We ran SCAN on AsW in Cmcm (under biaxial strain of +3% in the (001) plane, other dimensions fixed) and found that its mean density of states in a window of roughly ±0.4 eV centred on EF is 0.545 states/eV per atom.
When B5Al3N4As4 in R3m is calculated with r2SCAN, the mean density of states in a window of roughly ±0.4 eV centred on EF is 0.138 states/eV per atom.
We ran AM05 on C4Mo2NbSi in P3m1 (P3m1 site ordering, fraction of unlike pairs = 20%) and found that its mean density of states in a window of roughly ±0.4 eV centred on EF is 0.486 states/eV per atom.
We ran optB86b-vdW on Co7Ru5 in P3m1 and found that its mean density of states in a window of roughly ±0.4 eV centred on EF is 1.167 states/eV per atom, its spin polarization near the Fermi level is -19.32 % and its maximum spin magnetic moment on a single atom is 1.651 μB.
We ran PBEsol+SOC on Co2NiIn3 in P4/mmm and found that its mean density of states in a window of roughly ±0.4 eV centred on EF is 0.708 states/eV per atom, its maximum spin magnetic moment on a single atom is 0.601 μB and its highest atom-resolved orbital moment mL in absolute value is 0.038 μB.
When Au9Bi2In3Sb in R3 (at 2 gigapascals) is calculated with r2SCAN, the mean density of states in a window of roughly ±0.4 eV centred on EF is 0.321 states/eV per atom.
When ZrScTi2V2Ru2 in P-4m2 is calculated with r2SCAN, the mean density of states in a window of roughly ±0.4 eV centred on EF is 0.537 states/eV per atom and the maximum spin magnetic moment on a single atom is 2.429 μB.
We ran WC on TaNbAu8Ag2 in P4/mmm and found that its mean density of states in a window of roughly ±0.4 eV centred on EF is 0.477 states/eV per atom.
We ran EV93 on Se6SnTe2Zr3 in P1 (at 3 gigapascals) and found that its mean density of states in a window of roughly ±0.4 eV centred on EF is 0.218 states/eV per atom.
When Se5Te3VW3 in P3m1 is calculated with PBEsol, the mean density of states in a window of roughly ±0.4 eV centred on EF is 0.547 states/eV per atom, the spin polarization near the Fermi level is 10.47 % and the maximum spin magnetic moment on a single atom is 1.188 μB.
When NiPt in P2/m (under uniaxial strain of +3% in the [001] direction) is calculated with HSE06, the mean density of states in a window of roughly ±0.4 eV centred on EF is 0.346 states/eV per atom, the spin polarization near the Fermi level is -21.46 % and the maximum spin magnetic moment on a single atom is 1.301 μB. Experiment gives unstrained Ni0.5Pt0.5 (alloy, Fm-3m) an ordered moment of 0.28 μB (for Ni, magnetic diffuse neutron scattering).
We ran vdW-DF-cx on Fe2Nb3W in P4/mmm (antiferromagnetic order between adjacent (100) planes) and found that its mean density of states in a window of roughly ±0.4 eV centred on EF is 0.954 states/eV per atom and its maximum spin magnetic moment on a single atom is 1.135 μB.
When Al8NbTi3 in Cm is calculated with BEEF-vdW, the mean density of states in a window of roughly ±0.4 eV centred on EF is 0.452 states/eV per atom.
When NbS2 in P63/mmc is calculated with r²SCAN+D3(BJ), the mean density of states in a window of roughly ±0.4 eV centred on EF is 0.573 states/eV per atom.
When IrSc3Zn2 in I4/mmm (-1% equibiaxial strain in (001)) is calculated with PBEsol, the mean density of states in a window of roughly ±0.4 eV centred on EF is 0.596 states/eV per atom, the energy relative to the unstrained structure is 1.841 meV atom⁻¹ and the average in-plane stress (tensile positive) is -1.573 GPa.
When VSn2PtS8 in P2/m (-1.2% uniaxial strain along [100]) is calculated with rev-vdW-DF2, the mean density of states in a window of roughly ±0.4 eV centred on EF is 0.307 states/eV per atom, the spin polarization near the Fermi level is 55.95 %, the maximum spin magnetic moment on a single atom is 1.097 μB, the energy relative to the unstrained structure is 1.028 meV atom⁻¹ and the uniaxial stress (tension positive) is -1.339 GPa.
When FePTa4 in P4/mcc is calculated with LDA, the mean density of states in a window of roughly ±0.4 eV centred on EF is 0.847 states/eV per atom.
When H9Li2MgNi3 in P-3m1 (+1.5% equibiaxial strain in (0001)) is calculated with TM, the mean density of states in a window of roughly ±0.4 eV centred on EF is 0.144 states/eV per atom.
When InNi3 in Pm-3m (antiferromagnetic order between adjacent (111) planes) is calculated with TM (remark: doubtful: the run may have ended in a false, metastable or unconverged electronic or spin state), the mean density of states in a window of roughly ±0.4 eV centred on EF is 1.206 states/eV per atom.
When SiP2 in Pa-3 (on the lattice of GeP2) is calculated with HSE06, the mean density of states in a window of roughly ±0.4 eV centred on EF is 0.102 states/eV per atom.
We ran rSCAN on C2CdZr3 in P63/mmc and found that its mean density of states in a window of roughly ±0.4 eV centred on EF is 0.449 states/eV per atom.
When NiSiV in Pnma (under uniaxial strain of -1.2% in the [001] direction) is calculated with r2SCAN, the mean density of states in a window of roughly ±0.4 eV centred on EF is 0.726 states/eV per atom, the energy relative to the unstrained structure is 1.341 meV atom⁻¹ and the uniaxial stress (tension positive) is -2.991 GPa.
We ran r2SCAN on Ga7AlN2Sb6 in R3m and found that its mean density of states in a window of roughly ±0.4 eV centred on EF is 0.117 states/eV per atom.
We ran HSE06 on monoclinic O49W18 (-0.75% equibiaxial strain in (001)) and found that its mean density of states in a window of roughly ±0.4 eV centred on EF is 0.159 states/eV per atom, its energy relative to the unstrained structure is 2.455 meV atom⁻¹ and its average in-plane stress (tensile positive) is -4.024 GPa.